DFT results

With a learned potential, harmonic, on a structure that the potential relaxed and DFT didn't, we obtain for cubic La<sub>3</sub>GaO (Pm-3m, cubic) a minimum optical mode frequency at Γ from a machine-learning force field (MLFF, imaginary modes negative) of 82 1/cm, a highest zone-centre mode wavenumber from an ML force field neglecting LO/TO splitting of 389 1/cm, a lowest vibrational wavenumber among modes that double the unit cell (machine-learned force field, negative when imaginary) of 25 1/cm, a largest imaginary phonon frequency from a machine-learning potential (given as negative, 0 if none) of 0 1/cm, an upper limit of the phonon spectrum predicted by an ML potential of 394 1/cm and an average phonon frequency from a machine-learning interatomic potential of 150 1/cm. Calculations on pseudobrookite iron(III) titanate with a learned potential, harmonic, on a structure that the potential relaxed and DFT didn't yield a minimum optical mode frequency at Γ from a machine-learning force field (MLFF, imaginary modes negative) of 126 1/cm, a highest zone-centre mode wavenumber from an ML force field neglecting LO/TO splitting of 803 1/cm, a lowest vibrational wavenumber among modes that double the unit cell (machine-learned force field, negative when imaginary) of 69 1/cm, a largest imaginary phonon frequency from a machine-learning potential (given as negative, 0 if none) of 0 1/cm, an upper limit of the phonon spectrum predicted by an ML potential of 843 1/cm and an average phonon frequency from a machine-learning interatomic potential of 377 1/cm. With a learned potential, harmonic, on a structure that the potential relaxed and DFT didn't, we obtain for LiAlSnS4 (Imma) a minimum optical mode frequency at Γ from a machine-learning force field (MLFF, imaginary modes negative) of 76 1/cm, a highest zone-centre mode wavenumber from an ML force field neglecting LO/TO splitting of 434 1/cm, a lowest vibrational wavenumber among modes that double the unit cell (machine-learned force field, negative when imaginary) of 51 1/cm, a largest imaginary phonon frequency from a machine-learning potential (given as negative, 0 if none) of 0 1/cm, an upper limit of the phonon spectrum predicted by an ML potential of 470 1/cm and an average phonon frequency from a machine-learning interatomic potential of 264 1/cm. Calculations on ZrRu3B (Pm-3m) with a learned potential, harmonic, on a structure that the potential relaxed and DFT didn't yield a minimum optical mode frequency at Γ from a machine-learning force field (MLFF, imaginary modes negative) of 155 1/cm, a highest zone-centre mode wavenumber from an ML force field neglecting LO/TO splitting of 654 1/cm, a lowest vibrational wavenumber among modes that double the unit cell (machine-learned force field, negative when imaginary) of 109 1/cm, a largest imaginary phonon frequency from a machine-learning potential (given as negative, 0 if none) of 0 1/cm, an upper limit of the phonon spectrum predicted by an ML potential of 740 1/cm and an average phonon frequency from a machine-learning interatomic potential of 277 1/cm. With a learned potential, harmonic, on a structure that the potential relaxed and DFT didn't, we obtain for wolframite-type MnMoO4 (P2/c) a minimum optical mode frequency at Γ from a machine-learning force field (MLFF, imaginary modes negative) of 100 1/cm, a highest zone-centre mode wavenumber from an ML force field neglecting LO/TO splitting of 853 1/cm, a lowest vibrational wavenumber among modes that double the unit cell (machine-learned force field, negative when imaginary) of 33 1/cm, a largest imaginary phonon frequency from a machine-learning potential (given as negative, 0 if none) of 0 1/cm, an upper limit of the phonon spectrum predicted by an ML potential of 886 1/cm and an average phonon frequency from a machine-learning interatomic potential of 377 1/cm. As measured, MnMoO4 (C2/m) has a highest zone-centre phonon of 944 cm⁻¹ (powder, Raman spectroscopy). With a learned potential, harmonic, on a structure that the potential relaxed and DFT didn't, we obtain for tetragonal Y<sub>5</sub>Mg<sub>4</sub>Ru<sub>4</sub> (I4/mmm, tetragonal) (element: Ru) a minimum optical mode frequency at Γ from a machine-learning force field (MLFF, imaginary modes negative) of 35 1/cm, a highest zone-centre mode wavenumber from an ML force field neglecting LO/TO splitting of 240 1/cm, a lowest vibrational wavenumber among modes that double the unit cell (machine-learned force field, negative when imaginary) of 16 1/cm, a largest imaginary phonon frequency from a machine-learning potential (given as negative, 0 if none) of 0 1/cm, an upper limit of the phonon spectrum predicted by an ML potential of 240 1/cm and an average phonon frequency from a machine-learning interatomic potential of 149 1/cm. Calculations on Ca3HgO4 (Pmmn) with a learned potential, harmonic, on a structure that the potential relaxed and DFT didn't yield a minimum optical mode frequency at Γ from a machine-learning force field (MLFF, imaginary modes negative) of 41 1/cm, a highest zone-centre mode wavenumber from an ML force field neglecting LO/TO splitting of 478 1/cm, a lowest vibrational wavenumber among modes that double the unit cell (machine-learned force field, negative when imaginary) of 28 1/cm, a largest imaginary phonon frequency from a machine-learning potential (given as negative, 0 if none) of 0 1/cm, an upper limit of the phonon spectrum predicted by an ML potential of 545 1/cm and an average phonon frequency from a machine-learning interatomic potential of 279 1/cm. Calculations on defect chalcopyrite HgIn<sub>2</sub>Te<sub>4</sub> with a learned potential, harmonic, on a structure that the potential relaxed and DFT didn't yield a minimum optical mode frequency at Γ from a machine-learning force field (MLFF, imaginary modes negative) of 40 1/cm, a highest zone-centre mode wavenumber from an ML force field neglecting LO/TO splitting of 183 1/cm, a lowest vibrational wavenumber among modes that double the unit cell (machine-learned force field, negative when imaginary) of 22 1/cm, a largest imaginary phonon frequency from a machine-learning potential (given as negative, 0 if none) of 0 1/cm, an upper limit of the phonon spectrum predicted by an ML potential of 189 1/cm and an average phonon frequency from a machine-learning interatomic potential of 103 1/cm. With a learned potential, harmonic, on a structure that the potential relaxed and DFT didn't, we obtain for cubic holmium hexaboride (Pm-3m, cubic) (element: Ho) a minimum optical mode frequency at Γ from a machine-learning force field (MLFF, imaginary modes negative) of 120 1/cm, a highest zone-centre mode wavenumber from an ML force field neglecting LO/TO splitting of 1370 1/cm, a lowest vibrational wavenumber among modes that double the unit cell (machine-learned force field, negative when imaginary) of 53 1/cm, a largest imaginary phonon frequency from a machine-learning potential (given as negative, 0 if none) of 0 1/cm, an upper limit of the phonon spectrum predicted by an ML potential of 1370 1/cm and an average phonon frequency from a machine-learning interatomic potential of 609 1/cm. Calculations on orthorhombic Ca<sub>3</sub>Al<sub>2</sub>GeAs (Imm2, orthorhombic) with a learned potential, harmonic, on a structure that the potential relaxed and DFT didn't yield a minimum optical mode frequency at Γ from a machine-learning force field (MLFF, imaginary modes negative) of 70 1/cm, a highest zone-centre mode wavenumber from an ML force field neglecting LO/TO splitting of 402 1/cm, a lowest vibrational wavenumber among modes that double the unit cell (machine-learned force field, negative when imaginary) of 43 1/cm, a largest imaginary phonon frequency from a machine-learning potential (given as negative, 0 if none) of 0 1/cm, an upper limit of the phonon spectrum predicted by an ML potential of 404 1/cm and an average phonon frequency from a machine-learning interatomic potential of 173 1/cm. Calculations on orthorhombic CuCdGaS<sub>3</sub> (C222<sub>1</sub>, orthorhombic) with a learned potential, harmonic, on a structure that the potential relaxed and DFT didn't yield a minimum optical mode frequency at Γ from a machine-learning force field (MLFF, imaginary modes negative) of 56 1/cm, a highest zone-centre mode wavenumber from an ML force field neglecting LO/TO splitting of 366 1/cm, a lowest vibrational wavenumber among modes that double the unit cell (machine-learned force field, negative when imaginary) of 41 1/cm, a largest imaginary phonon frequency from a machine-learning potential (given as negative, 0 if none) of 0 1/cm, an upper limit of the phonon spectrum predicted by an ML potential of 385 1/cm and an average phonon frequency from a machine-learning interatomic potential of 207 1/cm. Calculations on antifluorite diberyllium carbide with a learned potential, harmonic, on a structure that the potential relaxed and DFT didn't yield a minimum optical mode frequency at Γ from a machine-learning force field (MLFF, imaginary modes negative) of 660 1/cm, a highest zone-centre mode wavenumber from an ML force field neglecting LO/TO splitting of 714 1/cm, a lowest vibrational wavenumber among modes that double the unit cell (machine-learned force field, negative when imaginary) of 408 1/cm, a largest imaginary phonon frequency from a machine-learning potential (given as negative, 0 if none) of 0 1/cm, an upper limit of the phonon spectrum predicted by an ML potential of 985 1/cm and an average phonon frequency from a machine-learning interatomic potential of 631 1/cm. With a learned potential, harmonic, on a structure that the potential relaxed and DFT didn't, we obtain for β-yttrium sulfide fluoride a minimum optical mode frequency at Γ from a machine-learning force field (MLFF, imaginary modes negative) of -121 1/cm, a highest zone-centre mode wavenumber from an ML force field neglecting LO/TO splitting of 509 1/cm, a lowest vibrational wavenumber among modes that double the unit cell (machine-learned force field, negative when imaginary) of -121 1/cm, a largest imaginary phonon frequency from a machine-learning potential (given as negative, 0 if none) of -121 1/cm and an upper limit of the phonon spectrum predicted by an ML potential of 547 1/cm. With a learned potential, harmonic, on a structure that the potential relaxed and DFT didn't, we obtain for defect chalcopyrite CdGa2S4 (I-4) a minimum optical mode frequency at Γ from a machine-learning force field (MLFF, imaginary modes negative) of 86 1/cm, a highest zone-centre mode wavenumber from an ML force field neglecting LO/TO splitting of 377 1/cm, a lowest vibrational wavenumber among modes that double the unit cell (machine-learned force field, negative when imaginary) of 46 1/cm, a largest imaginary phonon frequency from a machine-learning potential (given as negative, 0 if none) of 0 1/cm, an upper limit of the phonon spectrum predicted by an ML potential of 407 1/cm and an average phonon frequency from a machine-learning interatomic potential of 223 1/cm. When CdGa2S4 (I-4) is measured, the highest zone-centre phonon is 367 cm⁻¹ (infrared reflectivity). With a learned potential, harmonic, on a structure that the potential relaxed and DFT didn't, we obtain for RbIn2As2 (C2/m) a minimum optical mode frequency at Γ from a machine-learning force field (MLFF, imaginary modes negative) of 65 1/cm, a highest zone-centre mode wavenumber from an ML force field neglecting LO/TO splitting of 182 1/cm, a lowest vibrational wavenumber among modes that double the unit cell (machine-learned force field, negative when imaginary) of 31 1/cm and an upper limit of the phonon spectrum predicted by an ML potential of 183 1/cm.